Li2BAsO4 (space group Cc) / r²SCAN / net moment: 0.00 μB per atom
Ba1 Br3 Na1 (space group Pnma) / PBE0 / band gap by PBE0: 6.36 eV
thallium(I) tellurite (space group Cm) / HSE06 / calculated least direct gap: 3.07 eV
Ca2 Mo1 N3 (space group P-1) / r2SCAN+rVV10 / energy of formation: -1.14 eV per atom
Ga1 N1 Y3 (space group Pm-3m) / PBEsol / product of λ and the phonons' mean square energy: 176 meV² / logarithmic mean energy of the phonons that couple: 19.5 meV
Li1 O6 Sb1 Si2 (space group C2/c) / DD-r2SCANH with spin-orbit coupling / excess of the least direct gap over the band gap by DD-r2SCANH: 0.00 eV
LuZr2Be3B3 (space group P-6m2) / r²SCAN / energy of formation: -0.52 eV per atom
Ba1 Pr2 S4 (space group P2/m) / r²SCAN (remark: 4f moments left out) / net moment: 0.00 μB per atom
Al3 Pd2 Y1 (space group P6/mmm) / r²SCAN / density: 6.07 g/cm³ / energy above competing phases: -35 meV/atom / cohesive energy: 4.75 eV/atom / states at Fermi level: 0.37 per eV per atom
Y4CuS3 (space group I4/mmm) / r²SCAN / energy of formation: -1.75 eV per atom
silicon dioxide (space group P4nc) / r2SCAN+rVV10 / net moment: 0.00 μB per atom
La1 Pd1 Sn1 (space group P-62m) / r²SCAN / phonon-limited resistivity at 300 K along the best direction in r2SCAN: 31.78 μΩ cm / ratio of the highest to the lowest resistivity by direction in r2SCAN: 1.95 / phonon-limited resistivity at 77 K by Ziman's formula in r2SCAN: 9.71 μΩ cm / rise of the phonon-limited resistivity with temperature at 300 K in r2SCAN: 0.34 % per K / Drude lifetime of the electrons at 300 K: 23.8 fs / plasma energy in r2SCAN: 2.09 eV
Ca4 F6 O19 Si9 (space group P2) / r²SCAN / net moment: 0.00 μB per atom
Cs2LiRhF6 (space group Fm-3m) / r2SCAN+rVV10 / volume: 15.2 Å³ per atom
lanthanum orthoarsenate (space group P21/c), temperature: 300 / Boltzmann equation in PET-MAD, on a structure that the potential relaxed and DFT didn't / share of the lattice thermal conductivity that is tunnelling between modes at 300 K by the Boltzmann equation in a learned potential: 16 % / share of the heat-carrying phonons' scattering that is by four-phonon collisions at 300 K by the Boltzmann equation in a learned potential: 8 % / free path beyond which half of the heat is carried at 300 K by the Boltzmann equation in a learned potential: 11.5 nm
Al1 Ga1 Na2 O8 Si2 (space group P-4) / r²SCAN / largest coupling of a longitudinal thickness vibration: 3.5 % / largest longitudinal piezoelectric strain coefficient: 6.3 pC/N / largest longitudinal piezoelectric stress coefficient: 0.43 C/m² / largest transverse coefficient e31,f of a clamped film: 0.61 C/m² / largest longitudinal piezoelectric voltage coefficient: 120.8 mV m/N / largest harvesting figure e31,f²/ε: 6.6 GPa
Ba5 Cu10 K3 Te16 (space group P4mm) / r²SCAN / volume: 28.6 Å³ per atom
potassium aluminium molybdate (space group R-3) / r²SCAN / density: 3.54 g/cm³ / energy above competing phases: 34 meV/atom / cohesive energy: 5.61 eV/atom [experimental value: KAlMo2O8 (P-3m1): density = 3.42 g/cm³ (directly measured density)]
NaBiTi2O6 (space group P4mm) / HSE06 / calculated least direct gap: 4.21 eV [experimental value: Bi0.5Na0.5TiO3 (rhombohedral perovskite, R3c): band gap = 3.3 eV]
Ti3SnC2 (space group R3m) / PBEsol / resistivity at 300 K: 10.8 μΩ cm
Pt1 Sc1 V1 (space group F-43m) / PBE / net moment: 0.00 μB per atom
Hg1 Lu1 Rb1 Se3 (space group Cmcm) / r2SCAN+rVV10 / density: 6.77 g/cm³ / energy above competing phases: 23 meV/atom / cohesive energy: 3.75 eV/atom
Pt1 Sb1 Sr1 (space group P-6m2) / PBEsol / net moment: 0.00 μB per atom
NaCaPt2P2 (space group Imm2) / PBE / net moment: 0.00 μB per atom
LiSc(CN2)2 (space group C2/m) / r2SCAN+D4 (remark: without LO-TO splitting) / top optical phonon: 2103 cm⁻¹
Fe4 Mg1 Si2 V1 (space group P4/mmm) / r²SCAN (remark: the magnetic order is undecided) / net moment: 0.05 μB per atom
Au1 Nb6 Pd1 (space group Pm-3) / r2SCAN+rVV10 / width of the hyperbolic range of photon energy: 0.00 eV / chroma C*: 1 / lightness L*: 85 / redness a*: -1 / yellowness b*: -1 / least plasma energy over polarisations: 3.37 eV
Mo1 Nb1 O6 Rb1 (space group R3m) / r²SCAN / volume: 14.1 Å³ per atom
In3 Li1 Ti2 (space group P4/mmm) / isotropic Eliashberg theory in PBEsol / superconducting temperature by isotropic Eliashberg theory: 0.0 K
Rb3HfAsS2 (space group Cm) / PBE / density: 3.97 g/cm³ / energy above competing phases: 53 meV/atom / cohesive energy: 3.54 eV/atom
Li1 P2 Sb1 Se6 (space group P-31c) / r2SCAN+rVV10 / volume: 25.0 Å³ per atom
Cs2SnICl3 (space group Cmc21) / DD-r2SCANH with spin-orbit coupling / excess of the least direct gap over the band gap by DD-r2SCANH: 0.05 eV